DFT results

HSE run on TlF (Pbcm, no. 57) finished: calculated minimum direct band gap = 3.87 eV, calculated energy gap including spin-orbit interaction = 3.43 eV, calculated lowest direct energy gap with spin–orbit effects = 3.73 eV
HSE run on C4H20MnN2O10S2 (P-1, no. 2) finished: calculated minimum direct band gap = 5.95 eV
r2SCAN+rVV10 run on Rb2KCl3 (Immm, no. 71) finished: calculated minimum direct band gap = 5.59 eV
r2SCAN+rVV10 run on Tl3Nd2ErSe6 (C2/m, no. 12) (remark: 4f levels left out) finished: calculated minimum direct band gap = 1.91 eV, calculated energy gap including spin-orbit interaction = 1.30 eV, calculated lowest direct energy gap with spin–orbit effects = 1.76 eV
HSE run on C14H12CoN4O2 (C2/c) finished: calculated minimum direct band gap = 4.05 eV
HSE run on YTaON2 (P1, no. 1) finished: calculated minimum direct band gap = 2.94 eV, calculated energy gap including spin-orbit interaction = 2.86 eV, calculated lowest direct energy gap with spin–orbit effects = 2.90 eV [experimental value: YTaON2 (alloy, Pnma): band gap 2.1 eV (diffuse reflectance)]
GW (G0W0@r2SCAN) run on AgZrF5 (Immm, no. 71) finished: calculated minimum direct band gap = 7.05 eV, VBM quasiparticle weight Z = 0.79, Z(CBM) = 0.87, calculated energy gap including spin-orbit interaction = 6.52 eV, calculated lowest direct energy gap with spin–orbit effects = 6.94 eV
HSE run on SrVSiO5 (C2/c, no. 15) finished: calculated minimum direct band gap = 2.38 eV
r2SCAN+U+rVV10 run on BaCu2MnCl8 (C2/m, no. 12) finished: calculated minimum direct band gap = 0.49 eV
HSE run on Ag2VF6 (P21/c, no. 14) finished: calculated minimum direct band gap = 3.17 eV
HSE run on GeSbSe (Pnna, no. 52) finished: calculated minimum direct band gap = 1.75 eV, calculated energy gap including spin-orbit interaction = 1.65 eV, calculated lowest direct energy gap with spin–orbit effects = 1.72 eV
HSE run on Ba2AgScO4 (P4/mmm, no. 123) finished: calculated minimum direct band gap = 3.31 eV, calculated energy gap including spin-orbit interaction = 3.12 eV
HSE run on CsLaTeCl2 (Cmcm, no. 63) finished: calculated minimum direct band gap = 1.88 eV, calculated energy gap including spin-orbit interaction = 1.58 eV, calculated lowest direct energy gap with spin–orbit effects = 1.58 eV
HSE run on C14H10ClN3O3S (P-1) finished: calculated minimum direct band gap = 2.94 eV, calculated energy gap including spin-orbit interaction = 2.93 eV
HSE run on KCaCuF6 (Imma, no. 74) finished: calculated minimum direct band gap = 3.48 eV
GW (G0W0@r2SCAN) run on ilmenite-type ZnSnO3 (R-3, no. 148) finished: calculated minimum direct band gap = 3.85 eV, VBM quasiparticle weight Z = 0.77, Z(CBM) = 0.84, calculated energy gap including spin-orbit interaction = 3.74 eV, calculated lowest direct energy gap with spin–orbit effects = 3.84 eV [experimental value: optical gap 3.7 eV (at an unstated temperature, by optical absorption), band gap 3.7 eV (powder, optical absorption)]
HSE run on Rb3Ag3P2 (R-3m, no. 166) finished: calculated minimum direct band gap = 2.00 eV, calculated energy gap including spin-orbit interaction = 1.97 eV
HSE run on NaCrF6 (Pnma, no. 62) finished: calculated minimum direct band gap = 2.97 eV
r²SCAN run on Pb3O(OH)2I2 (C2/m, no. 12) finished: calculated minimum direct band gap = 2.96 eV, calculated energy gap including spin-orbit interaction = 2.43 eV
HSE run on CaZnOS (P63mc, no. 186) finished: calculated minimum direct band gap = 4.04 eV, calculated energy gap including spin-orbit interaction = 4.02 eV [experimental value: band gap 4.27 eV (powder, diffuse reflectance), band gap 3.7 eV (experimental value quoted from Sambrook et al. 2007)]
r2SCAN+rVV10 run on C10H13N5O4 (P21, no. 4) finished: calculated minimum direct band gap = 3.85 eV
HSE run on CaBiGa2O6 (R3, no. 146) finished: calculated minimum direct band gap = 1.39 eV, calculated energy gap including spin-orbit interaction = 1.03 eV
HSE run on HgCdSe2 (I-42d, no. 122) finished: calculated minimum direct band gap = 0.67 eV, calculated energy gap including spin-orbit interaction = 0.54 eV, calculated lowest direct energy gap with spin–orbit effects = 0.54 eV
HSE run on Ba2CmSbO6 (R-3) finished: calculated minimum direct band gap = 4.75 eV, calculated energy gap including spin-orbit interaction = 3.98 eV